Simulation summary

With DFT (PBEsol), we obtain for La₅PdSn₂ (space group I4/mmm) a density of states within about 0.4 eV of the Fermi level of 1.067 states/eV per atom, a shear modulus (Hill average) of 21.02 GPa, a Young's modulus (Hill average) of 55.89 GPa, a highest zone-centre vibration of the computed cell of 143.8 cm⁻¹, a Poisson's ratio (Hill average) of 0.330 and a longitudinal speed of sound in a polycrystal of 3.276 km/s.

With DFT (LDA), we obtain for Zr₂Se (space group Cmcm) a density of states within about 0.4 eV of the Fermi level of 0.625 states/eV per atom.

Calculations on MgZnTe₂ (space group P3̄1m) with DFT (r2SCAN) yield a density of states within about 0.4 eV of the Fermi level of 0.202 states/eV per atom.

Calculations on NiFe (space group C2/m) with PBEsol+SOC yield a density of states within about 0.4 eV of the Fermi level of 0.834 states/eV per atom, a largest spin moment on one atom of 2.519 μB and a largest orbital moment on one atom, in size of 0.045 μB. When Fe0.5Ni0.5 (alloy, Fm-3m) is measured, the ordered moment is 2.6 μB (for Fe, neutron diffraction and magnetometry).

Calculations on WSi₅C₆ (space group P3m1) with hybrid DFT (HSE06) yield a density of states within about 0.4 eV of the Fermi level of 0.121 states/eV per atom.

Calculations on Cu₄Ag₄Ge (space group I4/mmm) with DFT (LDA) yield a density of states within about 0.4 eV of the Fermi level of 0.293 states/eV per atom.

With r2SCAN+SOC, we obtain for AlB2-type MgB₂ (space group P6/mmm) a density of states within about 0.4 eV of the Fermi level of 0.213 states/eV per atom, a Drude plasma energy (mean over directions) of 7.095 eV, a Drude plasma energy (in the basal plane) of 7.259 eV, a Drude plasma energy (along c) of 6.754 eV, a resistivity times mean free path, ρλ (mean over directions) of 9.313 10⁻¹⁶ Ω m² and a resistivity times mean free path, ρλ (in the basal plane) of 8.646 10⁻¹⁶ Ω m². As measured, it has a plasma energy of 6.3 eV (roughly, along c, from the spectral weight below 1.7 eV, at room temperature, by ellipsometry and reflectivity, on a single crystal) and a plasma energy of 6.3 eV (in the basal plane, 295 K, ellipsometry and reflectivity).

With DFT (PBEsol), we obtain for HfZr₃Ag₈ (space group Immm) a density of states within about 0.4 eV of the Fermi level of 0.510 states/eV per atom.

Calculations on CoGa (space group R-3m) with hybrid DFT (HSE06) yield a density of states within about 0.4 eV of the Fermi level of 0.328 states/eV per atom.

With hybrid DFT (HSE06), we obtain for Ta₂Ni₄Al₃Ge₃ (space group I4/mmm) a density of states within about 0.4 eV of the Fermi level of 0.198 states/eV per atom.

Calculations on Co₉NiIr₂ (space group P6̄2m) with DFT (LDA) yield a density of states within about 0.4 eV of the Fermi level of 1.240 states/eV per atom, a spin polarisation near the Fermi level of -17.68 % and a largest spin moment on one atom of 1.601 μB.

With DFT (PBEsol), we obtain for Co₂Pt₈ZnCd (space group I4/mmm) a density of states within about 0.4 eV of the Fermi level of 0.835 states/eV per atom, a spin polarisation near the Fermi level of -26.15 %, a shear modulus (Hill average) of 87.49 GPa, a Young's modulus (Hill average) of 233.9 GPa, a highest zone-centre vibration of the computed cell of 249.7 cm⁻¹ and a largest spin moment on one atom of 1.997 μB.